Simulation summary

* scandium indium nitride Sc5In2N7 [#139], -0.75% uniaxial strain along [001]: GGA-PBE calculated energy gap 0.26 eV
* ordered GeS0.5Se0.5 [#31]: rVV10 softest optical mode frequency at q = 0 (negative if unstable) 30.36 cm⁻¹
* ordered W0.5Mo0.5 [#65], -2% biaxial strain in the (001) plane: EAM (force field) volume 15.4 Å³ per atom
* Br2Cl4CsRbSn [#119]: GGA-PBE volume 34.8 Å³ per atom
* cobalt palladium boride CoPd3B2 [#42]: GGA-PBE total magnetic moment per atom 0.21 μB/atom
* face-centered tetragonal indium metal: LDA volume 25.0 Å³ per atom; vs expt.: volume = 26.14 Å³/atom (diffraction)
* ordered In0.5Al0.5As0.5Sb0.5 [#160], +2.25% shear strain between [0001] and [11-20]: PET-OMAD-S (machine-learned potential) E(ε) − E(0) 0.962 meV per atom, shearing stress 0.484 GPa
* AlAuO12Sb4 [#10]: PET-MAD-S 1.6 (machine-learned potential) volume 12.1 Å³ per atom
* GdMn2Sb2 [P-3m1]: r²SCAN N(E_F) 0.544 states/eV per atom, degree of spin polarisation around E_F -84.88 %, max. atomic spin moment m_s 6.824 μ_B
* ordered SnGeTe2.25S0.75 [#1]: LDA (remark: doubtful: the gap is so narrow that the bands may be inverted) CBM effective mass 0.31 m_e
* Ga4PAs3 [I-42m], -1.5% biaxial strain in the (001) plane: PET-OMat-S (machine-learned potential) volume 22.6 Å³ per atom
* ordered Sn0.5Ge0.5 [#166], +1% biaxial strain in the (0001) plane: r²SCAN cell parameter a 4.376 Å, cell parameter along the c axis 21.39 Å, density 5.372 g/cm^3, average distance from each atom to its closest neighbor 2.638 Å, shortest Sn–neighbor distance in the first coordination shell 2.652 Å, distance from tin to the furthest atom in its first coordination sphere 2.763 Å